{"compound": "BeAg2GeO4", "space_group": "I-4", "method": "SevenNet-0 (machine-learned potential)", "shear modulus (Hill average) [GPa]": 27.38, "Young's modulus (Hill average) [GPa]": 75.87, "elastic constant C11 [GPa]": 161.4, "elastic constant C12 [GPa]": 96.63, "elastic constant C13 [GPa]": 93.41, "elastic constant C33 [GPa]": 120.6}
{"compound": "Ga3Zn4AgY2", "space_group": "P-4m2", "method": "PET-OMat-S (machine-learned potential)", "bulk modulus [GPa]": 74}
{"compound": "Nb4Ti2ZrHfGe4", "space_group": "Amm2", "system": "P = 8 GPa", "method": "r2SCAN meta-GGA", "density of states within about 0.4 eV of the Fermi level [states/eV per atom]": 0.492}
{"compound": "ScBi2SbTe6", "space_group": "Pm", "method": "TASK", "hole mass (harmonic mean over directions) [m_e]": 0.243}
{"compound": "IrMo2O6", "space_group": "P-3m1", "method": "DFT-LDA", "remark": "not the ground state", "density of states within about 0.2 eV of the Fermi level [states/eV per atom]": 0.444, "spin polarisation near the Fermi level [%]": -48.35, "largest spin moment on one atom [μB]": 1.503}
{"compound": "V3Cr2", "space_group": "I4/mmm", "method": "r2SCAN meta-GGA", "formation energy [eV/atom]": 0.04}
{"compound": "CdLaPS", "space_group": "R-3m", "method": "r2SCAN meta-GGA", "volume [Å³/atom]": 25.1}
{"compound": "BiMgNaI6", "space_group": "P312", "method": "r2SCAN meta-GGA", "bulk modulus [GPa]": 15}
{"compound": "NiIrSi", "space_group": "P4/nmm", "method": "DFT (PBEsol)", "volume [Å³/atom]": 12.2}
{"compound": "VMoW2Te8", "space_group": "P3m1", "system": "+1.5% biaxial strain in (0001), no Poisson relaxation", "method": "rev-vdW-DF2", "largest spin moment on one atom [μB]": 0.925, "energy relative to the unstrained cell [meV/atom]": 4.980, "mean in-plane stress, positive in tension [GPa]": 2.077}
{"compound": "CoCuCsS2", "space_group": "I-4m2", "system": "+4.5% uniaxial deformation along [001], cell otherwise fixed", "method": "optB86b-vdW", "density of states within about 0.2 eV of the Fermi level [states/eV per atom]": 0.818, "spin polarisation near the Fermi level [%]": -52.34, "largest spin moment on one atom [μB]": 1.919}
{"compound": "ZnIr2Mn", "space_group": "Fm-3m", "method": "r2SCAN meta-GGA", "remark": "not the ground state", "formation energy [eV/atom]": -0.32}
{"compound": "Zr3MnO8", "space_group": "R-3m", "method": "r2SCAN+rVV10", "remark": "doubtful: it includes the strain energy of another functional's geometry", "formation energy [eV/atom]": -3.27}
{"compound": "YScAsSb", "space_group": "R3m", "method": "optB88-vdW", "volume [Å³/atom]": 24.9}
{"compound": "A15 IrV3", "space_group": "Pm-3n", "method": "r2SCAN meta-GGA", "density of states within about 0.2 eV of the Fermi level [states/eV per atom]": 0.506}
{"compound": "Co2Pt2GeSi3", "space_group": "Pm", "system": "under +5.4% shear between [001] and [010]", "method": "PET-OMAD-S (machine-learned potential)", "energy relative to the unstrained cell [meV/atom]": 13.14, "shear stress [GPa]": 5.850}
{"compound": "hematophanite (Fe3Pb4O8Cl)", "method": "DFT (PBEsol)", "remark": "doubtful: the average over energy may be far from the value at the Fermi level itself, and can even change the other way", "density of states within about 0.4 eV of the Fermi level [states/eV per atom]": 0.409}
{"compound": "PtTiTaSe6", "space_group": "Cm", "system": "P = 0.5 GPa", "method": "rev-vdW-DF2", "remark": "doubtful: this method may have relaxed the cell to another structure than the given one", "volume [Å³/atom]": 21.6}
{"compound": "Sr2Ti2Bi2OF2", "space_group": "I4/mmm", "method": "r2SCAN meta-GGA", "volume [Å³/atom]": 20.3}
{"compound": "PdBaSiGe2", "space_group": "I4mm", "system": "biaxial ε_∥ = +0.75%, (001) plane", "method": "WC", "density of states within about 0.2 eV of the Fermi level [states/eV per atom]": 0.387}
{"compound": "SiP2O6F2", "space_group": "P-3", "system": "+1.5% biaxial strain in (0001), no Poisson relaxation", "method": "PBE0", "theoretical band gap [eV]": 9.16}
{"compound": "Ni6PdIr2Pt3", "space_group": "Pmm2", "method": "HSE06 hybrid DFT", "remark": "doubtful: the cell isn't fully relaxed", "density of states within about 0.4 eV of the Fermi level [states/eV per atom]": 0.486, "spin polarisation near the Fermi level [%]": -28.25, "largest spin moment on one atom [μB]": 1.318}
{"compound": "SnIr", "space_group": "Cmcm", "method": "DFT (PBEsol)", "formation energy [eV/atom]": -0.23}
{"compound": "SnBrCl", "space_group": "Cmmm", "method": "r2SCAN meta-GGA", "theoretical smallest direct gap [eV]": 2.196}
{"compound": "indium(I) selenide", "space_group": "Pnnm", "system": "P = 8 GPa", "method": "r2SCAN meta-GGA", "longest distance from Se to its first shell of neighbours [Å]": 3.007, "change in volume [%]": -15.69}
{"compound": "Bi2Al3AgSe2", "space_group": "P-4m2", "system": "P = 1 GPa", "method": "HSE06 hybrid DFT", "lattice constant a [Å]": 4.263, "lattice constant c [Å]": 12.24, "density [g/cm³]": 5.708, "mean distance to the nearest neighbour [Å]": 2.580, "shortest distance from Al to its first shell of neighbours [Å]": 2.484, "longest distance from Al to its first shell of neighbours [Å]": 2.686}
{"compound": "Cu3Ag2Co2", "space_group": "R3m", "method": "DFT-LDA", "density of states within about 0.2 eV of the Fermi level [states/eV per atom]": 0.828, "spin polarisation near the Fermi level [%]": -61.28, "largest spin moment on one atom [μB]": 1.559}
{"compound": "Mn3WO6", "space_group": "R-3", "system": "-0.5% uniaxial strain along [11-20]", "method": "PBEsol+DMFT", "remark": "not the ground state", "largest lasting moment of a d shell in the paramagnet [μB]": 4.825, "largest instantaneous moment of a d shell [μB]": 4.843}
{"compound": "21H-SiC", "space_group": "P3m1", "system": "+3% biaxial strain in the (0001) plane", "observed": "unstrained SiC (cubic, F-43m): smallest direct gap = 6.0 eV (300 K)", "method": "DD-RSH-CAM", "theoretical smallest direct gap [eV]": 3.881}
{"compound": "PbSnO3", "space_group": "P4mm", "observed": "PbSnO3 (Fd-3m): band gap = 2.8 eV (powder, UV-vis diffuse reflectance)", "method": "DFT-LDA", "theoretical band gap [eV]": 0.97}
{"compound": "gadolinium oxychloride", "space_group": "P4/nmm", "method": "HSE06 hybrid DFT", "largest spin moment on one atom [μB]": 6.847}
{"compound": "CuSrSi", "space_group": "P63/mmc", "method": "DFT-LDA", "remark": "doubtful: it includes the strain energy of another functional's geometry", "formation energy [eV/atom]": -0.36}